orthorhombic FeAsCl in Pmn2₁, no. 31 by PBE => volume 16.8 A^3/atom
orthorhombic InGaAlAs₃ in Imm2, no. 44 by LDA => volume 24.3 A^3/atom
rhombohedral ordered Sc₀.₅In₀.₅N in R-3m, no. 166, (0001)-plane biaxial strain: -1.6% by PBE => volume 12.1 A^3/atom
tetragonal BaPbSn₂O₆ in P4/mmm, no. 123, under uniaxial strain of -0.8% in the [110] direction by MACE-MPA-0 (machine-learned potential) => volume 14.3 A^3/atom
W6Mo in Fmmm, +1% biaxial strain in the (010) plane by PET-OMat-S (machine-learned potential) => volume 16.3 A^3/atom
tetragonal ordered In₀.₂Ga₀.₈P in I-4, no. 82 by PBEsol => volume 21.0 A^3/atom
hexagonal cesium selenide (Cs₂Se) in P6₃/mmc, no. 194 by PBE+D3 => volume 44.0 A^3/atom
rhombohedral ordered AlAs₀.₅P₀.₅ in R3m, no. 160 by PET-OMAD-S (machine-learned potential) => volume 21.6 A^3/atom
orthorhombic AuHgSn₈ in C222, no. 21 by AM05 => volume 25.9 A^3/atom
tetragonal Cs₂NaAuCl₆ in I4/mmm, no. 139, (110)-plane biaxial strain: +1.2% by PBE+D3(BJ) => volume 31.3 A^3/atom
trigonal ordered Ge₀.₇₅Si₀.₂₅ in P3m1, no. 156, under uniaxial strain of -1.5% in the [0001] direction by LDA => volume 20.9 A^3/atom
rhombohedral ordered InGa₀.₅Al₀.₅O₃ in R3, no. 146, at 7.5 GPa by MACE-MPA-0+D3(BJ) (machine-learned potential) => volume 10.3 A^3/atom
rhombohedral ScY₂AlO₆ in R3, no. 146 by SevenNet-l3i5 (machine-learned potential) => volume 12.5 A^3/atom
fcc aluminum by LDA => volume 15.7 A^3/atom; vs experimental value: volume = 16.41 Å³/atom (diffraction)
trigonal TiSnS₄ in P-3m1, no. 164, (0001)-plane biaxial strain: +1.6% by r2SCAN+rVV10 => volume 21.7 A^3/atom
trigonal ordered W₀.₅Mo₀.₅S₁.₅Se₀.₅ in P3m1, no. 156 by MACE-MPA-0+D3(BJ) (machine-learned potential) => volume 18.4 A^3/atom
trigonal In₃N₂P in P3m1, no. 156 by PET-OMat-S (machine-learned potential) => volume 19.2 A^3/atom
hexagonal chromium disilicide (CrSi₂) in P6₄22, no. 181, (0001)-plane biaxial strain: -1.5% by LDA => volume 11.0 A^3/atom; vs experimental value: unstrained CrSi2 (P6422): volume = 12.02 Å³/atom (diffraction)
tetragonal ScMoMnCo in P4mm, no. 99 by LDA (remark: doubtful) => volume 13.3 A^3/atom
orthorhombic Hf₂ZrTaO₈ in Amm2, no. 38 by PET-OMat-S (machine-learned potential) => volume 11.1 A^3/atom
hexagonal Cd₃B₂Si₃C₂ in P-6m2, no. 187 by PBE => volume 14.8 A^3/atom
rhombohedral TiW in R-3m, no. 166 by PET-OMat-S (machine-learned potential) => volume 16.6 A^3/atom
orthorhombic Ba₂SrTi₃O₉ in Cmmm, no. 65, at 20 GPa by rigid-ion Morse (force field) => volume 11.4 A^3/atom
Pb2HgS3 in Immm by PBE => volume 25.3 A^3/atom